Calculated properties

Ga$_2$In$_5$As$_3$Sb$_4$ in R3m, #160
functional: PET-MAD-S 1.6 (machine-learned potential)
lowest optical phonon at the zone centre (negative if imaginary): 22.94 cm⁻¹
mean lattice thermal conductivity at 300 K: 8.108 W/(m K)
lattice thermal conductivity across the c axis at 300 K: 8.849 W/(m K)
lattice thermal conductivity along the c axis at 300 K: 6.627 W/(m K)
mean lattice thermal conductivity at 300 K with a single isotope of each element: 8.144 W/(m K)

BaCa2Se2S in Imm2
functional: PBEsol
volume: 28 Å³ per atom

zinc-blende BeTe
functional: HSE12s
calculated band gap: 2.7 eV
measured: band gap 2.7 eV (zincblende)

Si2GeAl in Cm
functional: HSE06
volume: 17 Å³ per atom

AlGaInN$_3$ in Cm, #8, (010)-plane biaxial strain: +1.6%
functional: r2SCAN
volume: 13 Å³ per atom

Be2Ge2BiSb3 in C2
functional: HSE06
remark: doubtful: it includes the strain energy of another functional's geometry
energy of formation: 0.0 eV per atom

BeMg$_3$Se$_4$ in P-43m, #215
functional: SOGGA
static permittivity: 8

Co$_5$Mo in P-62m, #189
functional: r2SCAN
remark: doubtful
density of states within about 0.2 eV of the Fermi level: 0.982 states/eV per atom
spin polarisation near the Fermi level: -38.45 %
largest spin moment on one atom: 1.602 μB

ordered Cd$_{0.25}$Hg$_{0.75}$S$_{0.25}$Se$_{0.75}$ in Pm, #6
functional: Stillinger-Weber (force field)
volume: 27 Å³ per atom

CaKClBr$_2$ in Cmcm, #63
functional: r²SCAN+D3(BJ)
static permittivity: 6

Pd$_2$BaSi in R-3m, #166
functional: SevenNet-l3i5 (machine-learned potential)
energy of formation: -0.7 eV per atom

Pb$_2$SnCGe$_2$ in I-4m2, #119
functional: r2SCAN
density of states within about 0.2 eV of the Fermi level: 0.231 states/eV per atom
shear modulus (Hill average): 26.42 GPa
Young's modulus (Hill average): 68.51 GPa
elastic constant C11: 88.80 GPa
elastic constant C12: 38.55 GPa
elastic constant C13: 42.51 GPa